Compound; Symmetry; Method; Remark; Result; measured
Mg₄Cu₂In; R3̄m, No. 166; r2SCAN; -; "calculated density 4.315 g cm⁻³; average nearest-neighbor distance ⟨dNN⟩ 2.695 Å; cell length a 4.584 Å; unit-cell edge length c 21.52 Å; average distance from the Cu site to its 11 nearest neighbors 2.884 Å"; -
BaAu₃Ga; I4mm, No. 107; r2SCAN; -; "calculated density 11.24 g cm⁻³; average nearest-neighbor distance ⟨dNN⟩ 2.732 Å; cell length a 4.843 Å; unit-cell edge length c 10.05 Å; average distance from the Ga site to its 5 nearest neighbors 2.582 Å"; -
PdIrGe; P4/nmm; r2SCAN; -; "calculated density 13.05 g cm⁻³; average nearest-neighbor distance ⟨dNN⟩ 2.411 Å; cell length a 3.893 Å; unit-cell edge length c 6.236 Å; average distance from the Ir site to its 8 nearest neighbors 2.609 Å"; -
Zn₃GeN; Pm3̄m, No. 221; r2SCAN; -; "calculated density 6.654 g cm⁻³; average nearest-neighbor distance ⟨dNN⟩ 2.237 Å; cell length a 4.132 Å; average distance from the Zn site to its 2 nearest neighbors 2.066 Å"; -
Na2AgP; Cmcm; r2SCAN; -; "calculated density 3.573 g cm⁻³; average nearest-neighbor distance ⟨dNN⟩ 2.703 Å; cell length a 8.618 Å; lattice parameter b 7.149 Å; unit-cell edge length c 5.577 Å; average distance from the P site to its 2 nearest neighbors 2.438 Å"; -
BaSrMg2SeS3; Pmm2; r2SCAN; -; "calculated density 3.691 g cm⁻³; average nearest-neighbor distance ⟨dNN⟩ 2.662 Å; cell length a 4.172 Å; lattice parameter b 5.066 Å; unit-cell edge length c 9.551 Å; average distance between Ba and its 7 nearest neighbours 3.267 Å"; -
Hf₂NbN₂; R3m, No. 160; r2SCAN; -; "calculated density 11.89 g cm⁻³; average nearest-neighbor distance ⟨dNN⟩ 2.245 Å; cell length a 3.111 Å; unit-cell edge length c 23.89 Å; average distance from the Nb site to its 6 nearest neighbors 2.230 Å"; -
TiFe₂Co₂Au; Imm2, No. 44; r2SCAN; doubtful; "calculated density 10.06 g cm⁻³; average nearest-neighbor distance ⟨dNN⟩ 2.520 Å; cell length a 4.812 Å; lattice parameter b 4.823 Å; unit-cell edge length c 6.752 Å; average distance between Co and its 6 nearest neighbours 2.401 Å"; -
NiCd; Pnma, No. 62; r2SCAN; -; "calculated density 9.591 g cm⁻³; average nearest-neighbor distance ⟨dNN⟩ 2.643 Å; cell length a 5.017 Å; lattice parameter b 4.382 Å; unit-cell edge length c 5.390 Å; average distance from the Ni site to its 12 nearest neighbors 2.750 Å"; -
AlInGa₄P₄Sb₂; C2, No. 5; HSE06; -; "calculated density 4.566 g cm⁻³; average nearest-neighbor distance ⟨dNN⟩ 2.449 Å; cell length a 5.751 Å; lattice parameter b 17.33 Å; unit-cell edge length c 5.750 Å; β angle of the conventional unit cell 90.21 °"; -
TaPdTe₃S; P3m1, No. 156; rVV10; -; "calculated density 7.635 g cm⁻³; average nearest-neighbor distance ⟨dNN⟩ 2.702 Å; cell length a 3.791 Å; unit-cell edge length c 12.27 Å; average distance from the Ta site to its 6 nearest neighbors 2.843 Å"; -
BaHfN2; P4/nmm; r2SCAN; -; "calculated density 7.966 g cm⁻³; average nearest-neighbor distance ⟨dNN⟩ 2.229 Å; cell length a 4.132 Å; unit-cell edge length c 8.395 Å; average distance from the Hf site to its 5 nearest neighbors 2.145 Å"; a = 4.128, c = 8.382 Å (powder, diffraction)
FeTaSe₃; P2₁/m, No. 11; r²SCAN+D3(BJ); not the ground state; "calculated density 7.191 g cm⁻³; average nearest-neighbor distance ⟨dNN⟩ 2.465 Å; cell length a 6.928 Å; lattice parameter b 3.528 Å; unit-cell edge length c 9.304 Å; β angle of the conventional unit cell 105.8 °"; -
KLu₂FeSe₆; R3̄, No. 148; r2SCAN; -; "calculated density 5.402 g cm⁻³; average nearest-neighbor distance ⟨dNN⟩ 2.657 Å; cell length a 7.461 Å; unit-cell edge length c 17.57 Å; mean first-shell distance at the Se site 2.531 Å"; -
VB₄; Immm, No. 71; r2SCAN; -; "calculated density 3.996 g cm⁻³; average nearest-neighbor distance ⟨dNN⟩ 1.843 Å; cell length a 2.901 Å; lattice parameter b 4.853 Å; unit-cell edge length c 5.560 Å; average distance from the V site to its 12 nearest neighbors 2.208 Å"; -
HfRu₃B; Pm3̄m, No. 221; r2SCAN; -; "calculated density 11.95 g cm⁻³; average nearest-neighbor distance ⟨dNN⟩ 2.215 Å; cell length a 4.091 Å; average distance from the Ru site to its 2 nearest neighbors 2.045 Å"; -
CaLaNO; R3m, No. 160; r2SCAN; -; "calculated density 5.240 g cm⁻³; average nearest-neighbor distance ⟨dNN⟩ 2.476 Å; cell length a 3.627 Å; unit-cell edge length c 17.43 Å; average distance from the Ca site to its 6 nearest neighbors 2.554 Å"; -
L12 Cu₃Al; -; r2SCAN; -; "calculated density 7.467 g cm⁻³; average nearest-neighbor distance ⟨dNN⟩ 2.577 Å; cell length a 3.644 Å; shortest interatomic distance involving Cu 2.577 Å"; -
BaMg₂Zn₂; Cmmm, No. 65; r2SCAN; -; "calculated density 4.051 g cm⁻³; average nearest-neighbor distance ⟨dNN⟩ 2.856 Å; cell length a 4.079 Å; lattice parameter b 16.84 Å; unit-cell edge length c 3.780 Å; average distance from the Mg site to its 6 nearest neighbors 2.881 Å"; -
ordered CaS₀.₅Se₀.₅; P4̄m2, No. 115; r2SCAN; -; "calculated density 2.388 g cm⁻³; average nearest-neighbor distance ⟨dNN⟩ 2.762 Å; cell length a 4.553 Å; unit-cell edge length c 6.414 Å; average distance from the Ca site to its 4 nearest neighbors 2.785 Å"; -
Hf2IrRh; Fm-3m; r2SCAN; -; "calculated density 15.64 g cm⁻³; average nearest-neighbor distance ⟨dNN⟩ 2.822 Å; cell length a 6.518 Å; average distance from the Hf site to its 8 nearest neighbors 2.822 Å"; -
SmYO₂Br₂; Imma, No. 74; PBEsol; -; "calculated density 5.843 g cm⁻³; average nearest-neighbor distance ⟨dNN⟩ 2.533 Å; cell length a 5.425 Å; lattice parameter b 5.456 Å; unit-cell edge length c 16.55 Å; average distance between Sm and its 4 nearest neighbours 2.273 Å"; -
Ta₉SnPb₂; C2/m, No. 12; PBEsol; -; "calculated density 16.13 g cm⁻³; average nearest-neighbor distance ⟨dNN⟩ 2.865 Å; cell length a 9.881 Å; lattice parameter b 6.162 Å; unit-cell edge length c 7.439 Å; β angle of the conventional unit cell 100.7 °"; -
MoAu2Ag; P4/mmm; PBEsol; -; "calculated density 15.24 g cm⁻³; average nearest-neighbor distance ⟨dNN⟩ 2.793 Å; cell length a 2.793 Å; unit-cell edge length c 8.346 Å; average distance from the Au site to its 12 nearest neighbors 2.847 Å"; -
Ga₂Al₃As₄Bi; R3m, No. 160; r2SCAN; -; "calculated density 4.933 g cm⁻³; average nearest-neighbor distance ⟨dNN⟩ 2.481 Å; cell length a 4.104 Å; unit-cell edge length c 50.48 Å; average distance from the Bi site to its 4 nearest neighbors 2.657 Å"; -
RbLi₂Sb; R3̄m, No. 166; HSE06; -; "calculated density 3.061 g cm⁻³; average nearest-neighbor distance ⟨dNN⟩ 2.923 Å; cell length a 4.769 Å; unit-cell edge length c 18.27 Å; average distance from the Rb site to its 2 nearest neighbors 3.373 Å"; -
CdTa2O6; C2/m; r2SCAN; -; "calculated density 7.890 g cm⁻³; average nearest-neighbor distance ⟨dNN⟩ 1.912 Å; cell length a 9.972 Å; lattice parameter b 3.792 Å; unit-cell edge length c 7.053 Å; β angle of the conventional unit cell 115.8 °"; -
ordered CsNa₀.₅Li₀.₅ZnSe₂; C222, No. 21; HSE06; -; "calculated density 4.457 g cm⁻³; average nearest-neighbor distance ⟨dNN⟩ 2.786 Å; cell length a 6.123 Å; lattice parameter b 14.76 Å; unit-cell edge length c 6.122 Å; average distance from the Cs site to its 20 nearest neighbors 4.101 Å"; -
HfRuCoP2; I-4m2; r2SCAN; -; "calculated density 9.918 g cm⁻³; average nearest-neighbor distance ⟨dNN⟩ 2.363 Å; cell length a 3.759 Å; unit-cell edge length c 9.489 Å; average distance from the Hf site to its 16 nearest neighbors 2.952 Å"; -
SnHf2SiO8; C2/m; r2SCAN; -; "calculated density 7.871 g cm⁻³; average nearest-neighbor distance ⟨dNN⟩ 1.905 Å; cell length a 9.203 Å; lattice parameter b 6.159 Å; unit-cell edge length c 4.703 Å; β angle of the conventional unit cell 90.22 °"; -
RhNiAl₂; Pmma, No. 51; PBEsol; -; "calculated density 7.153 g cm⁻³; average nearest-neighbor distance ⟨dNN⟩ 2.497 Å; cell length a 4.160 Å; lattice parameter b 2.892 Å; unit-cell edge length c 8.319 Å; shortest interatomic distance involving Rh 2.533 Å"; -
Ti₆LiZn₂Sn₃; C2/m, No. 12; PBEsol; -; "calculated density 6.469 g cm⁻³; average nearest-neighbor distance ⟨dNN⟩ 2.814 Å; cell length a 10.05 Å; lattice parameter b 5.679 Å; unit-cell edge length c 7.030 Å; β angle of the conventional unit cell 91.77 °"; -